DFT results

compound; space group; system; observed; method; remark; result
Sb2S2Te; I4/mmm, tetragonal; under an applied pressure of 4 GPa; -; r2SCAN meta-GGA; doubtful; density of states within about 0.2 eV of the Fermi level 0.098 states/eV per atom
GeS (germanium(II) sulfide); -; 2D sheet, constrained to the GeSe lattice; -; HSE06 hybrid DFT; -; calculated band gap 2.14 eV
AlGa2Sb3; P3m1, trigonal; -; -; DFT (PBE); -; "elastic constant C44 23.94 GPa; Poisson's ratio (Hill average) 0.242; Vickers hardness (empirical estimate) 4.215 GPa; longitudinal speed of sound in a polycrystal 4.089 km/s; transverse speed of sound in a polycrystal 2.386 km/s; elastic Debye temperature 253.5 K"
Hg2SSe; P-4m2; +1% biaxial strain in the (001) plane, other dimensions held; -; DFT (PBEsol); doubtful: it includes the strain energy of another functional's geometry; energy relative to the unstrained cell 12.92 meV/atom
CsTlF2; P4/mmm; -; -; DFT-LDA; -; volume 22.3 Å³ per atom
Sr2YRuO6 (strontium yttrium ruthenate); R-3, rhombohedral; -; Sr2YRuO6 (P21/c): ordered moment = 1.85 μB (for Ru, at a low temperature); DFT (PBEsol); -; largest spin moment on one atom 1.765 μB
LiPb2C4; Amm2; -; -; r2SCAN meta-GGA; -; density of states within about 0.2 eV of the Fermi level 0.310 states/eV per atom
19H-carborundum; P3m1, trigonal; (10-10) in-plane biaxial strain of +2%; -; DFT (PBE); -; "energy relative to the unstrained cell 12.65 meV/atom; mean in-plane stress, positive in tension 9.973 GPa"
ordered SrHf0.5Zr0.5O3; Fm-3m, cubic; under an applied pressure of 10 GPa; -; r2SCANh; -; calculated smallest direct gap 5.072 eV
ceria (CeO2); Fm-3m; +1.5% biaxial strain in the (111) plane; unstrained CeO2 (cubic fluorite, Fm-3m): smallest direct gap = 3.27 eV (powder, UV-vis absorption); HSE06 hybrid DFT; -; calculated smallest direct gap 3.696 eV
Pt3TeS2Se3; -; 2D sheet, under an in-plane biaxial strain of +1%; -; PBE0@PBE; -; electron affinity 3.95 eV
SiCO4; Cmmm, orthorhombic; under an applied pressure of 15 GPa; -; PBEsol+D3(BJ)-ATM; -; calculated band gap 1.87 eV
Bi2BaTe4; -; 2D sheet; -; GLLB-SC; -; hole mass (harmonic mean over directions) 0.907 m_e
ordered Ta0.5Nb0.5NiAl2; Cm, monoclinic; +2.25% equibiaxial strain in (001), other strain components zero; -; DFT (PBEsol); -; "density of states within about 0.2 eV of the Fermi level 0.774 states/eV per atom; energy relative to the unstrained cell 13.70 meV/atom; mean in-plane stress, positive in tension 6.606 GPa"
ordered Mg0.5Zn0.5O; R-3m, rhombohedral; -; -; DFT-LDA; -; energy relative to the Cmmm (form 1) structure -51.79 meV/atom
zinc-blende Si0.5Ge0.5; F-43m, cubic; -; -; r2SCAN meta-GGA; -; energy relative to the P3m1 structure -5.58 meV/atom
wurtzite aluminium nitride; -; -2.25% [11-20] uniaxial strain, lateral dimensions fixed; unstrained AlN (2H, P63mc): band gap = 6.2 eV (direct); DFT (PBE); -; calculated band gap 4.31 eV
Nb2TaK3O9; Amm2, orthorhombic; (100) in-plane biaxial strain of +4.5%; -; DFT (PBEsol); -; mean electron effective mass 0.62 electron masses
ordered In0.25Al0.75P0.5As0.5; Pmm2, orthorhombic; +3% equibiaxial strain in (010), other strain components zero; -; PBE0@PBE; -; calculated smallest direct gap 2.606 eV
MoLa2O6; P-31m, trigonal; -; -; DFT (PBEsol); -; "hole mass (harmonic mean over directions) 1.094 m_e; shear modulus (Hill average) 41.18 GPa; Young's modulus (Hill average) 113.8 GPa; elastic constant C11 241.0 GPa; elastic constant C12 165.9 GPa"
LaMg4NaSb4; P2/m, monoclinic; -; -; PET-OMat-S+D3(BJ) (machine-learned potential); -; formation energy -0.60 eV per atom
AlCu4Co3; P3m1, trigonal; -; -; SevenNet-0 (machine-learned potential); -; "shear modulus (Hill average) 41.27 GPa; Young's modulus (Hill average) 113.7 GPa; elastic constant C11 220.7 GPa; elastic constant C12 146.1 GPa; elastic constant C13 99.84 GPa; elastic constant C33 259.6 GPa"
MnAlF5; Cmcm; spins ferromagnetic; MnAlF5 (Cmcm): volume = 12.03 Å³/atom (diffraction); DFT (PBEsol); -; volume 12.2 Å³ per atom
TaNbP2; Pmm2; +3.6% shear strain between [001] and [010]; -; DFT (PBE); doubtful; mean Fermi velocity 3.328 10⁵ m/s